BeGaAsTe (space group #160) by r2SCAN+rVV10 -> average volume per atom 22.5 Å3/atom
RbZn₇Sc₁₅HfO₃₂ (space group #8) by r2SCANh -> average volume per atom 12.2 Å3/atom
MgAu₂HfO₄ (space group #13) by DFT-r2SCAN -> average volume per atom 13.5 Å3/atom
RbAlGeO₄ (space group #159) by DFT-r2SCAN -> average volume per atom 16.0 Å3/atom
InRh₃Te₂S₃ (space group #19) by r2SCAN+rVV10 -> average volume per atom 18.6 Å3/atom
Sr₄Zn₃Al₃Si₁₇ (space group #161) by DFT-r2SCAN -> average volume per atom 21.1 Å3/atom
BaCaPd4Si4 (space group C2) by DFT-r2SCAN -> average volume per atom 20.9 Å3/atom
Ca₃Al₂As₂P₂ (space group #15) by DFT-r2SCAN -> average volume per atom 23.1 Å3/atom
NaSr2Nb4Zn12 (space group R3m) by r2SCAN+rVV10 -> average volume per atom 19.4 Å3/atom
YbPtGaAl (space group #62) by DFT-r2SCAN -> average volume per atom 18.6 Å3/atom
Ba₃Ca₃CuSb₂ (space group #189) by DFT-r2SCAN -> average volume per atom 36.3 Å3/atom
Sr₃NiNb₂O₉ (space group #165) by DFT-r2SCAN -> average volume per atom 12.7 Å3/atom
Ta₄SiB₄ (space group #71) by DFT-r2SCAN -> average volume per atom 11.3 Å3/atom
CuAlO₂ (space group #92) by DFT-r2SCAN -> average volume per atom 11.8 Å3/atom; vs observed: CuAlO2 (R-3m): volume = 10.04 Å³/atom (diffraction)
GeS₂ (space group #164) by r2SCAN+rVV10 -> average volume per atom 19.9 Å3/atom; vs observed: GeS2 (I-42d): volume = 22.88 Å³/atom (diffraction)
LiAlSn₂S₄ (space group #4) by HSE06+D3 -> average volume per atom 21.8 Å3/atom